Calculated properties

formula  space group  system  theory  remark  mean atomic volume [Å³/atom]  expt.
orthorhombic RuAl7  Cmmm  -  DFT (PBEsol)  -  15.0  -
orthorhombic WO3 (tungsten trioxide)  Pbcn  P = 3 GPa  SevenNet-0 (machine-learned potential)  -  13.5  WO3 (P21/c) at ambient pressure: volume 13.22 Å³/atom (diffraction)
Hf2SnN MAX phase  P6_3/mmc  -  DFT (PBEsol)  -  16.3  -
orthorhombic AuCu3In2  Amm2  -  MACE-MPA-0 (machine-learned potential)  -  16.4  -
tetragonal Pd3CuIn2  P4/mmm  -  HSE06 hybrid DFT  -  16.2  -
orthorhombic Lu2RuP  Amm2  -  PET-OMAD-S (machine-learned potential)  doubtful: it relaxed to a cell whose proportions differ from the given one's by over 8%  18.9  -
tetragonal SnSi5  I-4m2  +1.2% uniaxial strain parallel to [110]  GFN1-xTB (tight binding)  -  23.5  -
Ba3V2O8  R-3m  -  DFT (PBEsol)  -  15.5  volume 15.79 Å³/atom (diffraction)
Zn2GeSiN4  I-4  -  DFT (PBEsol)  -  10.7  -
Al3PSb2  I-4m2  -  r2SCAN meta-GGA  -  26.2  -
monoclinic Co4AgRuAl4  P2/m  -  SevenNet-0 (machine-learned potential)  -  13.6  -
Hf3ZrO8  P-4m2  -0.75% biaxial strain in the (100) plane  DFT (PBEsol)  -  10.9  -
ScZn2In  P4/mmm  -  r2SCAN meta-GGA  -  18.3  -
orthorhombic Hg4MgS4Te  Imm2  -  PET-MAD-S 1.6 (machine-learned potential)  -  27.1  -
orthorhombic MnNi5  Cmmm  -  HSE06 hybrid DFT  -  11.6  -
MgAgInSi  Cm  -  MACE-MPA-0 (machine-learned potential)  -  21.1  -
Ti6CuRu2Zn3  Cmmm  -  HSE06 hybrid DFT  -  14.8  -
monoclinic Hg3In3As2PSe3  Cm  -  r2SCAN meta-GGA  -  28.4  -
triclinic MgIn2SeS3  P1  -  SevenNet-0 (machine-learned potential)  -  27.1  -
GeO2  I41/amd  -  PET-MAD-S 1.6 (machine-learned potential)  -  10.3  GeO2 (P42/mnm): volume 9.23 Å³/atom (diffraction)
triclinic AgAuN4Te2  P-1  +1.5% uniaxial strain parallel to [010]  r2SCAN+D3(BJ)  doubtful: the cell isn't fully relaxed  26.3  -
triclinic RbCdAsBr3Cl3  P1  -  HSE06 hybrid DFT  -  34.3  -
BaTeSe2  P4mm  +2% biaxial strain in the (001) plane  WC  -  31.8  -
rhombohedral Ca4N2HCl  R-3m  -  r2SCAN+D3(BJ)-ATM  -  17.2  -